| Compound | Symmetry | System | Functional | Remark | Result | experimental value |
|---|---|---|---|---|---|---|
| LiFePO$_{4}$ (lithium ferrophosphate) | Pnma, orthorhombic | - | r2SCAN0 | - | lattice constant a 10.254 Å; lattice constant b 5.971 Å; lattice constant c 4.653 Å | a = 10.316, b = 6.01, c = 4.699 Å (293 K, diffraction, on the paper's own axes) |
| livingstonite HgSb$_{4}$S$_{8}$ | - | - | r²SCAN | - | electronic permittivity 8.83 | electronic permittivity 7 (livingstonite, 295 K) |
| NiSc | Pm$\bar{3}$m, cubic | - | PBE+D3 | - | lattice constant a 3.124 Å | a = 3.171 Å (diffraction) |
| 1T-zirconium(IV) selenide | - | - | vdW-DF3-opt2 | - | computed band gap 0.11 eV | optical gap 1.2 eV (nominal composition, actually Se-deficient, optical measurements) |
| half-Heusler SnPtTi | - | - | r2SCANh | - | volume 19.6 Å³ per atom | volume 19.48 Å³/atom (diffraction) |
| KSb | P2$_{1}$/c, monoclinic | - | B3LYP | - | lattice constant a 7.416 Å; lattice constant b 7.089 Å; lattice constant c 13.735 Å; cell angle β 115.42 degrees | a = 7.156, b = 6.917, c = 13.355 Å (diffraction, on the paper's own axes) |
| β-HfB$_{2}$O$_{5}$ | - | - | AM05 | - | isotropic shear modulus 141 GPa; isotropic Young's modulus 352 GPa; isotropic Poisson's ratio 0.245; elastic constant C11 402 GPa; elastic constant C12 142 GPa; elastic constant C13 106 GPa | - |
| WTe$_{2}$ (tungsten telluride) | Pmn2$_{1}$, orthorhombic | - | vdW-DF-cx | the same as without the splitting, since it is a metal in vdW-DF-cx | highest phonon at Γ with LO-TO splitting 234 cm⁻¹ | - |
| marcasite-type RuP2 | Pnnm | on the r2SCAN structure | G0W0 from r2SCAN, plus r2SCAN's shift by spin-orbit coupling | - | computed least direct gap 1.37 eV | - |
| Na$_{2}$O$_{2}$ (disodium peroxide) | P$\bar{6}$2m, hexagonal | - | PBE0 | - | formation energy -1.07 eV per atom | formation enthalpy -513.2 kJ/mol (hexagonal, 298 K) |
| tetragonal thallium indium selenide | I4/mcm, tetragonal | - | MS2 | - | lattice constant a 8.073 Å; lattice constant c 6.850 Å | a = 8.084, c = 6.844 Å (TlSe type, 298 K, X-ray powder diffraction) |
| YAP (yttrium monoaluminate) | - | - | r2SCAN+rVV10 | - | static dielectric constant 16.4 | static permittivity 16 (300 K, at 10 GHz) |
| Pd$_{2}$Si (dipalladium silicide) | P$\bar{6}$2m, hexagonal | - | r²SCAN | - | volume 14.1 Å³ per atom | volume 13.94 Å³/atom (diffraction) |
| hexagonal terbium indate | P6$_{3}$cm, hexagonal | - | BLYP | - | formation energy -2.64 eV per atom | - |
| monoclinic GeP | C2/m | - | vdW-DF2 | - | formation energy -0.01 eV per atom | formation enthalpy -25.12 kJ/mol (298 K, dissociation pressure) |
| magnesium aluminum oxide spinel | Fd$\bar{3}$m, cubic | - | MS2 | - | volume 9.4 Å³ per atom | volume 9.87 Å³/atom (diffraction) |
| orthorhombic silicon(IV) selenide | Ibam, orthorhombic | lattice parameters and atomic positions from r2SCAN+rVV10 | an optimally tuned hybrid with spin-orbit coupling | - | computed least direct gap 3.67 eV | - |
| GaNb4S8 | F-43m | - | HSE06 | - | spin moment of Nb 0.00 μB | - |
| Ca$_{12}$Al$_{14}$O$_{33}$ (dodecacalcium hepta-aluminate) | I$\bar{4}$, tetragonal | - | BEEF-vdW | without LO-TO splitting | highest zone-center phonon 894 cm⁻¹ | - |
| Ba2BiInS5 | Cmc21 | on the r2SCAN+rVV10 structure | r2SCAN+rVV10 with independent particles and HSE06's gap, where absorption reaches 1 per μm | by direct transitions alone, 0.58 eV above the indirect gap | computed optical gap 2.86 eV | band gap 1.55 eV |
| β1-trinickel silicide | - | - | revPBE+D3 | - | lattice constant a 3.446 Å | a = 3.5 Å (L1_2) |
| BaZnOS | Cmcm | - | rev-vdW-DF2 | - | volume 19.4 Å³ per atom | volume 19.47 Å³/atom (240 K, diffraction) |
| orthorhombic BeSiN2 | Pna21 | - | AM05 | - | elastic constant C33 511 GPa; elastic constant C44 154 GPa; elastic constant C66 180 GPa | - |
| β-magnesium molybdate | - | - | vdW-DF2 | - | lattice constant a 10.483 Å; lattice constant b 9.481 Å; lattice constant c 7.146 Å; cell angle β 106.49 degrees | - |